| Compound | Symmetry | Theory | Result | measured |
|---|---|---|---|---|
| L12-ordered Mn₃Ir | - | vdW-DF3-opt2 | lattice parameter a 3.649 Å | a = 3.77 Å |
| alpha′-NaV₂O₅ | - | r²SCAN0 | lattice parameter a 3.573 Å; cell parameter along the b axis 11.160 Å; c-axis lattice parameter 4.797 Å | a = 3.611, b = 11.303, c = 4.753 Å (diffraction, on the paper's own axes) |
| chalcopyrite zinc tin phosphide | I4̄2d, #122 | optB88-vdW | lattice parameter a 5.697 Å; c-axis lattice parameter 11.429 Å | a = 5.65, c = 11.3 Å (chalcopyrite, 298 K) |
| Hf2SnC MAX phase | P63/mmc | HSE | lattice parameter a 3.316 Å; c-axis lattice parameter 14.546 Å | a = 3.3, c = 14.4 Å |
| Ag5IO6 | R-3c | BLYP | lattice parameter a 6.163 Å; c-axis lattice parameter 33.222 Å | a = 5.937, c = 32.147 Å (diffraction) |
| Na2B8O13 | P21/c | LAK | lattice parameter a 8.322 Å; cell parameter along the b axis 17.712 Å; c-axis lattice parameter 6.479 Å; angle between the a and c axes 98.06 ° | - |
| CsCl-type HoRh | - | RPBE | lattice parameter a 3.441 Å | a = 3.377 Å (diffraction) |
| pyrite-type osmium disulfide | - | optB88-vdW | lattice parameter a 5.690 Å | a = 5.619 Å (pyrite) |